Calculated properties

Calculations on a two-dimensional structure of Ga2SeS with DFT (PBEsol) (remark: doubtful) yield an electron affinity χ of 3.9 eV.
With PBE0@PBE, we obtain for CsKGe2Br6 [Pm] (on the lattice of CsRbGe2Br6) a calculated E_gap of 4.7 eV.
With DFT (PBEsol), we obtain for intermetallic BaTl2 [P63/mmc] a length of lattice vector a of 5.245 Å, a length of lattice vector c of 8.300 Å, a ρ_calc of 9.170 g/cm3, a mean nearest-neighbour distance of 3.238 Å, a smallest first-neighbour distance of barium of 3.473 Å and a maximum first-shell bond length around barium of 4.150 Å.
Calculations on the strontium lead titanium oxide SrPbTi2O6 [Pmm2] (+1.6% biaxial strain in the (100) plane) with MACE-MPA-0 (machine-learned potential) yield an E_strained − E_unstrained of 2.778 meV atom⁻¹ and a mean in-plane stress σ_∥ (positive = tensile) of 2.008 GPa.
Calculations on the magnesium zirconium oxide MgZrO3 [I4/mcm] with DFT-LDA yield a formation energy per atom of -3.3 eV atom⁻¹.
With PBE0@PBE, we obtain for Mg2GeSiP4 [I-4] (at 10 GPa) a calculated smallest direct gap of 1.467 eV.
Calculations on the vanadium tungsten niobium sulfide VW2NbS8 [P3m1] (+0.75% biaxial strain in the (0001) plane) with PBE+D3(BJ) (remark: doubtful: the average over energy may be far from the value at the Fermi level itself, and can even change the other way) yield a density of states within about 0.4 eV of the Fermi energy of 0.303 states/eV per atom and a spin polarization near E_F of -15.26 %.
Calculations on MgZn4O5 [R-3m] with DFT (PBE) yield a lowest zone-center optical phonon frequency (negative if imaginary) of 75.37 cm^-1.
Calculations on the lithium vanadium oxide Li2VO2 [C2/m] with DFT (PBEsol) yield a formation energy per atom of -1.8 eV atom⁻¹.
Calculations on a two-dimensional structure of Ge2SeTe (-2% uniaxial strain in its plane, at right angles to a shortest lattice vector) with LDA+SOC yield an electron affinity χ of 3.9 eV.
Calculations on the hafnium niobium nitride HfNbN2 [C2/m] (C2/m order) with r2SCAN+rVV10 (remark: doubtful: it includes the strain energy of another functional's geometry) yield a ΔE relative to the Cm configuration of -17.57 meV atom⁻¹.
With GW (G0W0 from PBEsol), we obtain for HfZr3O8 [P-42m] (-2% biaxial strain in the (110) plane) a calculated E_gap of 5.6 eV.
Calculations on intermetallic Pt3Fe [Pm-3m] (on the lattice of Pt3Sn) with PET-OMat-S (machine-learned potential) yield a G_VRH of 48.83 GPa, a Hill-averaged Young's modulus of 130.9 GPa, an elastic constant C11 of 185.0 GPa, an elastic constant C12 of 111.9 GPa, an elastic constant C44 of 59.29 GPa and a Poisson's ratio (Hill) of 0.340.
Calculations on the iron cobalt boride Fe3CoB4 [Pm] (-2% uniaxial strain along [001]) with DFT (PBE) yield a V/N of 8 Å³/atom.
With optB86b-vdW, we obtain for rhombohedral graphite (C) [R-3m] (started as R-3m (form 2)) a ΔE (vs. P63/mmc phase) of 0.15 meV atom⁻¹.
Calculations on Pb3Zn2SeTe4 [C2/m] (-0.8% uniaxial strain along [100]) with DFT (PBEsol) yield a V/N of 30 Å³/atom.
With HSE06@PBE, we obtain for the indium gallium sulfide InGa3S4 [P3m1] (on the lattice of InGa3Se4) a calculated E_gap of 1.3 eV.
With DFT (PBE), we obtain for a sheet of SnGeSeTe (+1.6% uniaxial strain in its plane, at right angles to a shortest lattice vector) (remark: doubtful) an electron affinity χ of 3.3 eV.
Calculations on HfSnSe4 [P4/mmm] (on the lattice of HfVSe4) with DFT (PBE) yield a density of states within about 0.2 eV of the Fermi energy of 0.454 states/eV per atom.
Calculations on RuNiGeSi [Pm] with DFT-LDA (remark: doubtful: it includes the strain energy of another functional's geometry) yield a formation energy per atom of -0.4 eV atom⁻¹.
Calculations on orthorhombic PtGe (+1% uniaxial strain along [010]) with PET-OMAD-S (machine-learned potential) yield a V/N of 16 Å³/atom. In the lab, unstrained PtGe (Pnma) shows a volume of 16.14 Å³/atom (diffraction).
Calculations on the scandium indium gallium oxide ScInGa2O6 [R3] with DFT (PBE) yield a lowest zone-center optical phonon frequency (negative if imaginary) of 141.1 cm^-1, a mean high-frequency relative permittivity of 4.705, a mean long-wavelength refractive index of 2.169 and a double refraction (n_e − n_o) of -0.046.
With GW (G0W0 from PBEsol), we obtain for the hafnium tin oxide HfSn3O8 [I-42m] (on the lattice of HfZr3O8) a calculated E_gap of 3.1 eV.
Calculations on As2Te3 [C2/m] with PBE+D3(BJ) yield a length of lattice vector a of 14.08 Å, a b of 4.034 Å, a length of lattice vector c of 9.726 Å, a ρ_calc of 6.444 g/cm3, a mean nearest-neighbour distance of 2.746 Å and a β (conventional cell) of 96.23 degrees. As measured, it has a = 14.4 Å (300 K, on the paper's own axes) and a density of 6.25 g/cm³ (monoclinic).
Calculations on NbSeTe [P63mc] with PBE+D3(BJ) yield a compression modulus of 46 GPa.
With rSCAN, we obtain for BSbO4 [I-4] a V/N of 13 Å³/atom.
Calculations on the molybdenum titanium vanadium oxide MoTiV2O8 [Cm] with HSE06 hybrid DFT yield a magnetization M of 0.3 Bohr magnetons per atom.
Calculations on Sn2STe [Pm] (+1.5% biaxial strain in the (010) plane) with DFT (PBEsol) yield a V/N of 30 Å³/atom.
With DFT (PBE), we obtain for the niobium oxide Nb2O5 [Pbam] a ΔE (vs. I4/mmm phase) of -61.56 meV atom⁻¹.
With DFT (PBE), we obtain for the magnesium mercury zinc telluride MgHgZnTe3 [P3m1] (-4.5% biaxial strain in the (0001) plane) a length of lattice vector a of 4.351 Å, a length of lattice vector c of 11.57 Å, a ρ_calc of 5.893 g/cm3, a mean nearest-neighbour distance of 2.728 Å, a smallest first-neighbour distance of magnesium of 2.748 Å and a maximum first-shell bond length around magnesium of 2.805 Å.
With DFT (PBEsol), we obtain for the lead tin sulfide PbSn4S5 [I4/mmm] (+0.75% biaxial strain in the (001) plane) a length of lattice vector a of 4.116 Å, a length of lattice vector c of 28.85 Å, a ρ_calc of 5.725 g/cm3, a mean nearest-neighbour distance of 2.845 Å, a smallest first-neighbour distance of sulfur of 2.821 Å and a maximum first-shell bond length around sulfur of 2.951 Å. As measured, unstrained PbSn4S5 (montesite) has a density of 5.66 g/cm³ (natural, massive; species status uncertain).
With HSE06@PBE, we obtain for LuGa3O6 [Cm] a calculated smallest direct gap of 4.374 eV.